Simulation summary

compound	space group	case	method	remark	computed band gap [eV]	experiment
Ge5Si3	#156	uniaxially strained by +0.5% along [11-20]	HSE	-	0.8	-
CsKHCl	#99	uniaxially strained by -1.2% along [001]	optB88-vdW	-	2.9	-
rhombohedral germanium selenide	-	-	GW (G0W0 from PBE)	doubtful: the step to a band edge, which was taken from another method's bands, may not hold here	0.2	GeSe (Pnma): band gap = 1.08 eV (powder, optical reflectance)
Sc2PBr	#123	-	r²SCAN+rVV10	-	0.0	-
CoPdSi2	#4	uniaxially strained by +2.4% along [100]	r²SCAN	-	0.0	-
BaSrO4	#97	-	HSE	-	4.1	-
Nb2TiC	P63/mmc	-	DFT-LDA	-	0.0	-
Nb2CN	#156	under biaxial strain of +1.5% in the (0001) plane	GGA-PBE	-	0.0	-
Cu2ClI	#26	-	GGA-PBEsol	-	0.7	-
NbMoS4	-	sheet	GGA-PBE	-	0.0	-
Al2PAs	C2	-	GGA-PBEsol	-	1.4	-
PbSi4C5	I-4m2	-	GGA-PBE	-	1.0	-
SrSc2SnO6	#155	-	PBE0	-	3.5	-
MoSn2S6	#148	uniaxially strained by -0.5% along [0001]	rev-vdW-DF2	-	0.0	-
Al4P3As	#8	-	HSE06@PBE	-	2.2	-
NbWHf2O8	#6	cell parameters taken from NbWTi2O8	vdW-DF	-	0.0	-
HfZrN2	#12	ordered R-3m structure	LAK	-	0.0	-
CaZn2P2	#164	under biaxial strain of +1% in the (0001) plane	PBEsol0	-	2.0	-
MoW2N3	#190	under biaxial strain of +2% in the (11-20) plane	vdW-DF	-	0.0	-
AlTaO4	P-4m2	on the lattice of ScTaO4	HSE	-	4.2	-
In3Ga2P4As	R3m	-	DFT-LDA	-	0.1	-
SiZrO4	#166	-	PBE0@PBE	-	4.0	SiZrO4 (body-centred tetragonal, I41/amd): band gap = 6.5 eV (approximate)
Ta3Au	Pm-3n	on the lattice of V3Au	vdW-DF-cx	-	0.0	unstrained Ta3Au (A15, Pm-3n): band gap = 0 eV (a metal, no gap)
SnZrS2Te2	-	sheet, +1.5% equibiaxial in-plane strain	WC	-	0.0	-
gallium arsenide	-	under biaxial strain of -1% in the (001) plane	r²SCAN0	-	1.9	unstrained GaAs (F-43m): band gap = 1.42 eV (298 K, direct)
WPtS4	P-6m2	-	LDA (VWN)	-	0.0	-
Sc5AlN6	#12	-	HSE	-	1.2	-
CdGeSb2Te5	#156	-	DFT-LDA	doubtful: the gap is so narrow that the bands may be crossed or inverted	0.1	-
Ba2SnTiO6	#38	uniaxially strained by -1.5% along [010]	GGA-PBEsol	-	2.2	-
Mg2GeSiO6	R3	-	WC	-	4.7	-
gallium phosphide	-	-	PBE0	-	3.0	band gap = 2.26 eV (300 K)
BeY3PS4	#215	(001) biaxial strain, ε_∥ = -4.5%, ε_⊥ = 0	r²SCAN	-	1.7	-